DFT results

| compound | symmetry | case | method | remark | result | experimental value |
|---|---|---|---|---|---|---|
| MgSi2O5(001) surface | Cmcm | 14.4 Å thick film | HSE06 hybrid DFT | - | calculated minimum direct energy gap 5.324 eV | - |
| lanthanum fluorosulfide (LaSF) | P-6m2 | - | HSE12s | - | calculated minimum direct energy gap 2.580 eV | LaSF (P4/nmm): band gap = 2.8 eV (optical absorption edge) |
| RaCa2Sb2 | P-3m1 | - | HSE06 hybrid DFT | - | calculated minimum direct energy gap 2.155 eV; hole effective mass m_h* harmonically averaged over directions 0.478 m_e | - |
| calcium peroxide (CaO2) | Immm | (001) surface plane, 9.1 Å thick film | HSE06 hybrid DFT | - | calculated minimum direct energy gap 4.091 eV | - |
| BaPdCl4 | Pbcn | (010) surface, 6.2 Å film | DFT (PBEsol) | - | calculated minimum direct energy gap 1.529 eV | - |
| pyrite-type GeN2 | Pa-3 | (001) surface, 9.4 Å film | revTPSS | - | calculated minimum direct energy gap 1.987 eV | - |
| SnPtS3Se | Cm | two-dimensional (2D) nanosheet, 1L | r²SCAN+D3(BJ) | - | calculated minimum direct energy gap 1.964 eV | - |
| RbK2H2F | I4/mmm | - | HSE06 hybrid DFT | - | calculated minimum direct energy gap 4.967 eV | - |
| RbCaBrI2(010) surface | P21/m | 6.9 Å thick film | HSE06 hybrid DFT | - | calculated minimum direct energy gap 4.390 eV | - |
| SrAl2Te4(100) surface | I422 | 8.2 Å thick film | TASK | - | calculated minimum direct energy gap 3.429 eV | - |
| FeSeS(010) surface | P21/c | 5.5 Å thick film | r2SCAN meta-GGA | - | calculated minimum direct energy gap 0.427 eV | - |
| CsHS2O7(010) surface | P-1 | 7.6 Å thick film | DFT (PBEsol) | - | calculated minimum direct energy gap 5.564 eV | - |
| Cd2Zn3STe4 | R3m | (11-20) surface, 6.5 Å film | r²SCAN+rVV10 | - | calculated minimum direct energy gap 2.103 eV | - |
| tritin tetroxide (Sn3O4) | P21/c | two-dimensional (2D) nanosheet, 1L | HSEsol | - | calculated minimum direct energy gap 3.662 eV | - |
| TiSn2S6 | R-3 | two-dimensional (2D) nanosheet, 2 monolayers | HSE06+D3 | doubtful: the cells may differ in a second way, such as a distortion that only some of them made, so their differences needn't come from the stated change | calculated minimum direct energy gap 1.554 eV | - |
| HfTiS2Se2 | Pm | - | r²SCAN+D3(BJ) | - | calculated minimum direct energy gap 0.450 eV | - |